First-principles data

Ta₅Mo₃AsSe₁₅ (space group Cm) by r2SCAN+rVV10 => incompressibility 48 GPa
AuCrS₂ (space group R3̄m) by r2SCAN+rVV10 => calculated band gap E_g 1.11 eV
CuMg30GaTi8N32 (space group P1) by r2SCANh => calculated E_gap with SO coupling 1.87 eV, mass density 3.33 g/cm3, signed distance to the hull of all other phases (positive above) 63 meV atom⁻¹
Zr₅OsTe₃ (space group C2/m) by r²SCAN => mass density 7.89 g/cm3, signed distance to the hull of all other phases (positive above) 108 meV atom⁻¹, cohesive energy E_c 5.58 eV atom⁻¹, electronic density of states at the Fermi level N(E_F) 0.74 per eV per atom
W₂Tc₃ (space group P4₂/mnm), (111) face by r²SCAN => surface energy γ 3.28 J m⁻²
CdAl2Te4 (space group Pc) by HSE06 => calculated band gap E_g 2.55 eV
CuTi2O5 (space group C2/m) by r2SCAN+U => magnetic moment per atom 0.00 Bohr magnetons per atom
β-MgMoO4 (space group C2/m) by r²SCAN => magnetic moment per atom 0.00 Bohr magnetons per atom
HfSi₅N₈ (space group C2/m) by r²SCAN => shear modulus G 107 GPa, Young's modulus E 279 GPa
2H-Si by the study of doping limits (r2SCAN, against HSE06's band edges) => n-type Fermi-level limit below E_C -1.16 eV, lowest Fermi level attainable by p-type doping, referenced to the VBM -1.53 eV, lower of the two doping limits, each measured into the gap from its band edge -1.53 eV
Cu₂ScO₄ (space group C2/c) by r2SCAN+U => mass density 5.66 g/cm3, signed distance to the hull of all other phases (positive above) 33 meV atom⁻¹
Ti₄SiN₂ (space group Cmcm), (131) face by r²SCAN => surface energy γ 2.02 J m⁻²
tetragonal TlInTe2 (space group I4/mcm) by r2SCAN+rVV10 => mass density 7.27 g/cm3, signed distance to the hull of all other phases (positive above) -82 meV atom⁻¹, cohesive energy E_c 2.98 eV atom⁻¹
KBa₅BiZn₃Ge₅O₂₁ (space group P2₁) by HSE06 => calculated band gap E_g 2.36 eV
RhPt₅ (space group P3̄m1) by r²SCAN => mass density 19.83 g/cm3, signed distance to the hull of all other phases (positive above) 17 meV atom⁻¹, cohesive energy E_c 5.64 eV atom⁻¹, electronic density of states at the Fermi level N(E_F) 1.76 per eV per atom
RbKMgSnS₄ (space group I222) by r²SCAN => volume per atom 26.2 Å³ per atom
MgFe₂O₃ (space group Cmcm) by r2SCAN+U => magnetic moment per atom 0.00 Bohr magnetons per atom
Sn₂GeO₆ (space group P2₁/c) by r²SCAN => ε_∞ (r2SCAN) 4.20
CsAlGeO4 (space group Pna21) by r²SCAN => volume per atom 17.4 Å³ per atom
Pb₂Ta₂O₇ (space group R3̄m) by r²SCAN => magnetic moment per atom 0.00 Bohr magnetons per atom
InGa₃Sb₃As (space group Pmn2₁) by HSE06 => magnetic moment per atom 0.00 Bohr magnetons per atom
L12 FePt₃ (space group Pm3̄m) by r²SCAN => formation enthalpy -0.30 eV atom⁻¹ [measured: formation enthalpy -82.6 kJ/mol (give or take 0.024)]
Ho3Sc2Ga3O12 (space group Ia-3d) by r²SCAN => formation enthalpy -3.28 eV atom⁻¹
La2AlRhO6 (space group P21/c) by r²SCAN => incompressibility 191 GPa
KNaMnAs₂O₆ (space group P2₁) by r2SCAN+U => formation enthalpy -1.81 eV atom⁻¹
Sr16BeCr7W8O48 (space group C2) by r2SCAN+U => volume per atom 12.1 Å³ per atom
Pt₇Al (space group P4/mbm), (103) face by r²SCAN => surface energy γ 1.86 J m⁻²
LaRhO₃ (space group Cmcm) by HSE06 => calculated band gap E_g 2.51 eV [measured: LaRhO3 (perovskite, Pnma): band gap 1.6 eV (approximate value)]
FeAl (space group P2₁/m), spin-restricted by r²SCAN => formation enthalpy 0.02 eV atom⁻¹ [measured: FeAl (Pm-3m): formation enthalpy -51.04 kJ/mol (298 K)]
Ir2PtGe7 (space group I4/mmm), compare: mixture by RPBE against the same mixture relaxed again => RPBE energy relative to the mixture of competing phases 37 meV atom⁻¹
Mg6Cr2RhV9O24 (space group C2/m) by r²SCAN => magnetic moment per atom 0.29 Bohr magnetons per atom
TaWB₂ (space group Pmmn), (001) face by PET-MAD, on structures that it relaxed and DFT didn't (remark: on the first side of (001), next to B and Ta) => machine-learned force field (MLFF) energy of side-by-side N₂ dissociation products at MLFF-optimized geometries -2.75 eV